Calculated properties

Compound  Space group  Functional  Remark  Magnetic moment [Bohr magnetons per atom]  experiment
KEuGeS$_{4}$  P2$_{1}$  HSEsol  -  0.86  -
Heusler Pd$_{2}$HfGa  -  r²SCANh  -  0.00  -
α-TiPt  -  DFT-HSE06  in its own antiferromagnetic order  0.00  -
α-cobalt iodide  -  PBE+U  in its own antiferromagnetic order  0.00  -
LiTi$_{2}$O$_{4}$ spinel  -  vdW-DF3-opt2  -  0.00  -
zircon gadolinium vanadate  -  BEEF-vdW  -  1.17  -
EuPO4  P21/c  LAK  -  1.00  -
FeSi2  Cmce  RPBE  -  0.00  -
CsCl-type LuPd  Pm-3m  PBE0  -  0.00  -
TlAgSe$_{2}$  P-31m  vdW-DF2  -  0.00  -
tetragonal dimanganese antimonide  P4/nmm  BEEF-vdW  -  0.35  saturation moment per atom = 0.633 μB
BaFe2Se3  Pnma  DFT (LDA)  in its own antiferromagnetic order  0.00  -
Gd$_{5}$Si$_{3}$  P6$_{3}$/mcm  B3LYP  -  4.73  -
D022 VPt$_{3}$  I4/mmm  MS2  -  0.26  saturation moment per atom = 0.025 μB (4.2 K, high-field magnetization to 150 kOe)
CeMoO$_{4}$Cl  Pc  vdW-DF-cx  -  0.11  -
tetragonal iron(II) telluride  -  r²SCAN+D3  D3 may have made this false; in its own antiferromagnetic order  0.00  -